DFT results

| Crystal | Symmetry | measured | Theory | Result |
|---|---|---|---|---|
| ZnPt₂Se₃ | P-3m1, #164 | - | r²SCAN | interband ε2 (0.5 eV) 46; interband ε2 (0.75 eV) 34; interband ε2 (1 eV) 27; interband ε2 (1.25 eV) 21; interband ε2 (1.5 eV) 14; interband ε2 (2 eV) 19 |
| RbHgRhF₆ | P312, #149 | - | r²SCAN | field gradient Vzz (Rb) -2.99 ×10²¹ V/m²; field gradient's asymmetry (Rb) 0.00; quadrupole coupling size (Rb) 9.65 MHz; highest NQR line (Rb) 4.82 MHz; field gradient Vzz (Rh) -1.99 ×10²¹ V/m²; field gradient's asymmetry (Rh) 0.00 |
| RaSi₆N₈ | Imm2, #44 | - | r2SCAN shifted to the HSE06 gap | refractive index at long wavelengths 2.06; electronic permittivity 4.25; refractive index at 589 nm 2.10; birefringence at long wavelengths 0.035; birefringence at 589 nm 0.040; Abbe number 38 |
| Fe3O2(BO3) | Pbam | Fe3O2(BO3) (low-temperature charge-ordered ludwigite, doubled c, Pnma): ordered moment = 4 μB (for Fe, 10 K, neutron powder diffraction) | HSE06 | sizes of the largest moments within atomic spheres (Fe) 4.01 μB |
| rubidium hyperoxide | Immm, #71 | - | r²SCAN | quadrupole coupling size (O) 15.0 MHz; highest NQR line (O) 4.03 MHz |
| GaC₄N₂H₄Cl₃ | C2/c, #15 | - | r2SCAN+rVV10 | hole mass (at 2° from [101]) 1.4 m_e; hole mass (along b) 11 m_e; hole mass (along [10−1]) 11 m_e |
| CsTa₄S₈ | R-3m, #166 | - | r2SCAN+rVV10 | states at the Fermi level 0.58 per eV per atom |
| Mg₂NiAu₄ | I4/mmm, #139 | - | r²SCAN | elastic constant (C11) 169 GPa; elastic constant (C12) 95.9 GPa; elastic constant (C13) 94.6 GPa; elastic constant (C33) 131 GPa; elastic constant (C44) 58.5 GPa; elastic constant (C66) 32.1 GPa |